DFT results

DFT (r2SCAN) predicts that AlBP2 (P-4m2) (at 12 GPa) has an a of 3.375 Å, a c lattice constant of 5.101 Å, a mass density of 2.851 g/cm3, a mean distance to the closest neighbouring atom of 2.057 Å, a minimum first-shell coordination distance d$_{min}$ of B of 1.991 Å and a longest B–neighbour distance in the first coordination sphere of 1.991 Å. DFT (r2SCAN) predicts that Ge$_{2}$Sn$_{5}$Si (Cmm2) ((001)-plane biaxial strain: +3%) has an a of 4.518 Å, a b-axis length of 11.45 Å, a c lattice constant of 10.09 Å, a mass density of 4.881 g/cm3, a mean distance to the closest neighbouring atom of 2.648 Å and a minimum first-shell coordination distance d$_{min}$ of Si of 2.657 Å. DFT-PBEsol gives Ta$_{2}$WO$_{8}$ (Cm) ((001)-plane biaxial strain: +2.25%) an a of 21.09 Å, a b-axis length of 3.882 Å, a c lattice constant of 3.853 Å, a mass density of 7.094 g/cm3, a mean distance to the closest neighbouring atom of 1.919 Å and an out-of-plane strain normal to (001) of -0.584 %. DFT (r2SCAN) predicts that L10 MnPd (P4/mmm) (+1% biaxial strain in the (001) plane) has an a of 2.920 Å, a c lattice constant of 3.509 Å, a mass density of 8.953 g/cm3, a mean distance to the closest neighbouring atom of 2.710 Å, a minimum first-shell coordination distance d$_{min}$ of Pd of 2.710 Å and a longest Pd–neighbour distance in the first coordination sphere of 2.920 Å. In the lab, unstrained MnPd (P4/mmm) shows a = 2.877, c = 3.585 Å (diffraction).